| Compound | Space group | Case | experimental value | Functional | Remark | Result |
|---|---|---|---|---|---|---|
| Mg8Hg3PdS12 | P1 | - | - | r²SCAN | - | highest magnetic moment on any atom 0.92 μB; μ0M 0.00 T; energy gain of the FM state over the most stable alternative spin configuration -10 meV per magnetic atom |
| BaMg2P2 | P-3m1 | - | - | HSE | - | theoretical Eg 1.79 eV |
| hexagonal TiTe | #194 | - | - | r²SCAN | the magnetic order is undecided | total magnetic moment per atom 0.00 Bohr magnetons per atom |
| tetragonal InGe2Sb | #122 | - | - | r2SCAN+rVV10 | - | total magnetic moment per atom 0.00 Bohr magnetons per atom |
| monoclinic LaNiN3 | #12 | - | - | r²SCAN | - | theoretical Eg 0.41 eV |
| Cu2ZnSiTe2S2 | Fmm2 | - | - | r²SCAN | - | total magnetic moment per atom 0.00 Bohr magnetons per atom |
| tetragonal AgPbCuHgTe4 | #82 | - | - | r2SCAN+rVV10 | - | total magnetic moment per atom 0.00 Bohr magnetons per atom |
| orthorhombic SrNiGe | #62 | - | - | r²SCAN | - | modulus of rigidity 29 GPa; elastic modulus (E) 73 GPa |
| HgWO4 | C2/c | - | volume 13.47 Å³/atom (295 K, diffraction) | r²SCAN | - | average volume per atom 13.7 A^3/atom |
| rhombohedral Sr5Cr5O14 | #166 | - | - | r²SCAN | - | calculated density 5.10 g/cc; formation energy ΔEcp relative to the most competing phases 9 meV per atom; crystal binding energy relative to isolated atoms 5.47 eV/atom; DOS at the Fermi level 0.41 per eV per atom |
| orthorhombic Y2Te5 | #63 | - | - | HSE | - | average volume per atom 30.1 A^3/atom |
| trigonal PdTe2 | #164 | - | density 8.29 g/cm³ (CdI2 type, polycrystal) | rev-vdW-DF2 | - | calculated density 8.10 g/cc; formation energy ΔEcp relative to the most competing phases -48 meV per atom; DOS at the Fermi level 0.50 per eV per atom |
| hexagonal GdCd3(11-20) slab | #194 | - | - | r²SCAN | - | work function 4.05 eV |
| alacranite (As8S9) | - | (110) surface plane | - | r2SCAN+rVV10 | - | ionisation energy 5.87 eV |
| TiTeSe | P3m1 | - | - | HSE06 with spin-orbit coupling | - | HSE06 energy gap without minus with spin-orbit interaction 0.00 eV |
| tetragonal Sr2Sc2Ge2O | #139 | - | - | r²SCAN | - | modulus of rigidity 48 GPa; elastic modulus (E) 115 GPa |